DFT results

According to r2SCAN+D3, KTaO3 (potassium tantalate) (space group #221) has an electronic permittivity of 4.90. As measured, it has an electronic permittivity of 4.592.
At the BLYP level, LiMgPO4 (space group Pnma) shows an electronic permittivity of 2.64.
At the RPBE level, danburite (CaSi2B2O8) shows an electronic permittivity of 2.78.
At the DFT-r2SCAN level, chalcopyrite zinc silicon phosphide (space group #122) (at the r2SCAN+D4 geometry) shows an electronic permittivity of 9.48. In experiments on it, the electronic permittivity is 9.68 (along c, 300 K, infrared reflectivity).
According to B3LYP, celestine (strontium sulfate) has an electronic permittivity of 2.56.
According to B3LYP, malayaite (CaSnSiO5) has an electronic permittivity of 3.10.
At the RPBE level, Li2TiGeO5 (space group P4/nmm) shows an electronic permittivity of 3.60.
According to PBEsol+U, Gd2CuO4 (gadolinium cuprate) (space group #139) (at the r2SCAN+D4 geometry) (remark: on the structure from r²SCAN+D4) has an electronic permittivity of 6.91. Experiment gives Gd2CuO4 (I4/mmm) an electronic permittivity of 5.9 (single crystal, in the basal plane, 300 K, infrared reflectance).
According to DFT-PBE, rock-salt SrS (space group Fm-3m) has an electronic permittivity of 4.63. Experimentally, SrS (Fm-3m) has an electronic permittivity of 4.4 (rock-salt).
According to BLYP, aragonite CaCO3 (space group Pnma) has an electronic permittivity of 2.80. When CaCO3 (R-3c) is measured, the electronic permittivity is 2.63 (in the basal plane, infrared reflectance).
At the r2SCAN0 level, alpha-tin selenide (space group #62) shows an electronic permittivity of 10.9. Experimentally, SnSe (Pnma) has an electronic permittivity of 18 (single crystal, along b, 295 K, far-infrared reflectance).
At the DFT-r2SCAN level, Na2MoO4 (sodium molybdate) (space group #227) (at the r2SCAN+D4 geometry) shows an electronic permittivity of 2.82.
At the PBE+U level, scheelite strontium tungstate shows an electronic permittivity of 3.45.
According to DFT-HSE06, TbMnO3 (terbium manganite) (space group #62) (r2SCAN+rVV10 optimized structure) (remark: on the structure from r²SCAN+rVV10) has an electronic permittivity of 4.95. Measurements on it find an electronic permittivity of 5.07 (orthorhombic distorted perovskite, single crystal, along a, infrared reflectivity).
At the revPBE+D3 level, cubic sodium chlorate shows an electronic permittivity of 2.35. As measured, NaClO3 (P213) has an electronic permittivity of 2.26 (square of refractive index, labelled sodium D line).
According to PBE+D3, CdCl2-type nickel iodide has an electronic permittivity of 13.3.
At the DFT-r2SCAN level, SmNbO4 (samarium niobate) (space group #15) (at the r2SCAN+D4 geometry) shows an electronic permittivity of 4.47.
According to HSEsol, phenakite (beryllium silicate) has an electronic permittivity of 2.72.
At the B3LYP level, NaCl-type barium sulfide shows an electronic permittivity of 4.14. In the lab, BaS (Fm-3m) shows an electronic permittivity of 4.64 (rock-salt).
According to DFT-HSE06, rock-salt cobalt(II) oxide (space group #225) has an electronic permittivity of 4.92. In experiments on it, the electronic permittivity is 4.98 (295 K, infrared reflectivity).
According to DFT-HSE06, double perovskite lanthanum magnesium titanate has an electronic permittivity of 4.46.
At the r2SCAN+U with independent particles and G0W0's gap level, BaMnO3 (barium manganite) (space group #186) (cell and ions relaxed in r2SCAN+U) shows an electronic permittivity of 4.55.
At the DFT-PBE level, InBr (indium(I) bromide) (space group #63) shows an electronic permittivity of 6.75. Experimentally, InBr (Cmcm) has an electronic permittivity of 6.5.
At the DFT-PBE level, kotoite-type magnesium orthoborate shows an electronic permittivity of 2.89.